When Mg2SnMoSe6 in R-3m is calculated with r²SCAN+rVV10, the volume is 25 Å³ per atom.
We ran r²SCAN+rVV10 on rock-salt zirconium monoxide and found that its volume is 12 Å³ per atom. Measurements on it find a volume of 12.33 Å³/atom (diffraction).
We ran r²SCAN+rVV10 on Cr2MnAs2 in Imm2 and found that its volume is 17 Å³ per atom.
We ran r2SCAN on Cr7N in P-1 and found that its volume is 12 Å³ per atom.
When Y2TiO3(O2)2 in Cmc21 is calculated with r²SCAN+rVV10, the volume is 12 Å³ per atom.
When beryllium phosphide (Be3P2) in I-42d is calculated with r²SCAN+rVV10, the volume is 13 Å³ per atom.
We ran r2SCAN on LaTaCuSi in P-1 and found that its volume is 20 Å³ per atom.
We ran r²SCAN+rVV10 on NiCoSnS4 in P21 and found that its volume is 18 Å³ per atom.
We ran r2SCAN on V9Os3Ir2B22 in P-6m2 (spin-restricted) and found that its volume is 9 Å³ per atom.
When KCaGd2Y3O5Cl6 in Cm is calculated with r2SCAN, the volume is 23 Å³ per atom.
We ran r²SCAN+U+rVV10 on ferric selenite (Fe2(SeO3)3) in P1 and found that its volume is 14 Å³ per atom. Measurements on Fe2(SeO3)3 (P63/m) find a volume of 14.04 Å³/atom (293 K, diffraction).
We ran r2SCAN on CdCr2S3 in Cc and found that its volume is 22 Å³ per atom.
When Ni2WO6 in P42/mnm is calculated with r²SCAN+U, the volume is 10 Å³ per atom.
We ran r2SCAN on RuNb2O6 in Pbcn and found that its volume is 11 Å³ per atom.
When Cr4B in P63mc is calculated with r2SCAN, the volume is 11 Å³ per atom.
We ran r²SCAN+rVV10 on Ti4CO2 in Pmmm (no spin) and found that its volume is 11 Å³ per atom.